DFT results

crystal	symmetry	system	measured	functional	remark	result
MgBe₃S₃Se	#160	-	-	PBEsol	-	static εr 8.1
GaCr₄Se₈	#216	in the unit cell of Mo₄GaSe₈	-	PBEsol	-	N(E) within ~0.4 eV of EF 0.343 states/eV per atom; DOS spin polarization near EF 64.23 %; maximum spin magnetic moment on a single atom 2.547 μ_B
InCuCs₂Br₆	#139	-	-	PBE	without LO-TO splitting	highest optical phonon frequency at Γ 249 cm^-1
ε-FeSi	-	-3% uniaxial strain parallel to [111]	unstrained FeSi (cubic, P213): band gap 0.06 eV (single crystal, electrical resistivity)	HSEsol	doubtful: the step to a band edge, which was taken from another method's bands, may not hold here	computed E_gap 1.27 eV
Sn₂CGe	#156	-	-	PBEsol	without LO-TO splitting	highest optical phonon frequency at Γ 520 cm^-1
PtPdAu6	P4/mmm	-	-	EAM (force field)	-	volume 16.4 Å3/atom
Tm3Co2Ni2C7	Cmcm	-	-	PBE	-	volume 9.9 Å3/atom
InGaAl2Se6	R3	-	-	PET-OMat-S (machine-learned potential)	-	volume 22.7 Å3/atom